Simulation summary

Q: What does r²SCAN+rVV10 give for the (010) face of monoclinic Al3CoTi4 (Cm) (7.5 Å thick)?
A: The theoretical band gap is 0.00 eV.

Task: estimate the DFT (PBEsol) result for an isolated sheet of trigonal Ni3IrSe8 (P-3m1) (2-layer slab).
Answer: theoretical band gap 0.00 eV

Q: What does HSE12 give for the (100) face of tetragonal ZnEuSbF (P4/nmm) (8.5 Å thick)?
A: The theoretical band gap is 1.20 eV.

Q: What does HSE06 hybrid DFT give for a (001) thin film of BiAuO2 (≈12-Å-thick layer with the outermost Bi substituted by Y, indices in the ordered crystal's lattice basis)?
A: The theoretical band gap is 2.64 eV.

Q: What does HSE06 hybrid DFT give for the (010) face of orthorhombic Pd3Sb2 (Ibam) (21.7 Å thick)?
A: The theoretical band gap is 0.00 eV.

Task: estimate the vdW-DF2 result for a (101) thin film of In2Co (~8 Å thick).
Answer: theoretical band gap 0.00 eV

Task: estimate the DFT (PBEsol) result for the (010) surface of InGa4As4Sb (Cm) (6.2 Å film) (remark: doubtful: the gap is so narrow that the bands may be crossed or inverted).
Answer: theoretical band gap 0.14 eV

Q: What does HSE06 hybrid DFT give for the (100) surface of GdIr2Si2 (I4/mmm) (8.1 Å film) (remark: not the ground state)?
A: The theoretical band gap is 0.00 eV.

Q: What does r2SCAN meta-GGA give for cubic Y3LaN4 (Pm-3m) (remark: doubtful: the gap is so narrow that the bands may be crossed or inverted)?
A: The theoretical band gap is 0.10 eV.

Task: estimate the HSE06 hybrid DFT result for a (10-10) film of La2PdAl6 (about 10 Å thick (on the ordered crystal's own axes), with Ga for the outermost Al).
Answer: theoretical band gap 0.00 eV

Q: What does DFT-LDA give for Hf3Ti2Se10 (C2/m)?
A: The theoretical band gap is 0.00 eV.

Task: estimate the HSE06 hybrid DFT result for the (010) face of monoclinic Cu2TeSe3 (Cc) (11.4 Å thick).
Answer: theoretical band gap 1.25 eV

Q: What does BEEF-vdW give for orthorhombic PbSbO2I (Cmcm)?
A: The theoretical band gap is 1.85 eV.
As measured, PbSbO2I (alloy, I4/mmm) has a band gap of 2.48 eV (UV/Vis diffuse reflectance).

Q: What does DFT-LDA give for a sheet of PdSnS4 (P2/m) (2 layers)?
A: The theoretical band gap is 0.78 eV.

Task: estimate the DFT (PBEsol) result for monoclinic CdC4N2H4Cl2 (C2/m).
Answer: theoretical band gap 2.42 eV

Task: estimate the GAM result for tetragonal Zn5Ag2Ni (I4/mmm).
Answer: theoretical band gap 0.00 eV

Q: What does HSE06 hybrid DFT give for the (10-10) face of trigonal Al4GaFe7 (P-3m1) (3.5 Å thick)?
A: The theoretical band gap is 0.00 eV.

Q: What does HSE06 hybrid DFT give for monoclinic CdGePAs (Cc)?
A: The theoretical band gap is 1.06 eV.

Q: What does HSE06 hybrid DFT give for orthorhombic CrPdNa2F7 (Imma) (remark: doubtful: the cells may be in different spin or electronic states, so their differences needn't come from the stated change)?
A: The theoretical band gap is 3.62 eV.

Task: estimate the r2SCAN meta-GGA result for Ca2NBr (R-3m).
Answer: theoretical band gap 2.78 eV

Q: What does r²SCAN+SOC give for hexagonal ZnCuLa2Si2 (P-6m2)?
A: The theoretical band gap is 0.00 eV.

Task: estimate the DFT-LDA result for the (100) face of orthorhombic ZnMg2S2Se (Cmc2_1) (6.0 Å thick).
Answer: theoretical band gap 2.59 eV

Q: What does HSE06 hybrid DFT give for rhombohedral Nb2Ti2C3N (R-3m)?
A: The theoretical band gap is 0.00 eV.

Q: What does HSE06 hybrid DFT give for the (110) surface of PbBiO2Cl (Cmcm) (20.4 Å film)?
A: The theoretical band gap is 3.24 eV.
As measured, PbBiO2Cl (Cmcm) has an optical gap of 2.45 eV (at an unstated temperature, by diffuse reflectance, on a powder).

Q: What does r2SCAN meta-GGA give for the (110) face of tetragonal AlFe2W (P4/mmm) (4.0 Å thick)?
A: The theoretical band gap is 0.00 eV.

Task: estimate the HSE06 hybrid DFT result for the (100) face of orthorhombic Ba3Ge4 (Immm) (8.5 Å thick).
Answer: theoretical band gap 0.00 eV

Q: What does r2SCAN meta-GGA give for rhombohedral V2SrBa2O8 (R-3m)?
A: The theoretical band gap is 4.13 eV.

Task: estimate the r²SCAN+rVV10 result for the (10-10) face of hexagonal In3NiPt2La3 (P-62m) (13.1 Å thick).
Answer: theoretical band gap 0.00 eV

Task: estimate the HSE06 hybrid DFT result for the (10-10) face of rhombohedral AuNi2PtSc4 (R-3m) (3.9 Å thick).
Answer: theoretical band gap 0.00 eV

Task: estimate the HSE03 result for monoclinic SnGe2Si2 (C2/m).
Answer: theoretical band gap 0.55 eV

Q: What does HISS+SOC give for the (110) surface of LaYSc2O6 (Pmn21) (9.3 Å film)?
A: The theoretical band gap is 5.05 eV.

Q: What does r2SCAN meta-GGA give for the (010) surface of Ca2Zn3In (Cm) (4.5 Å film)?
A: The theoretical band gap is 0.00 eV.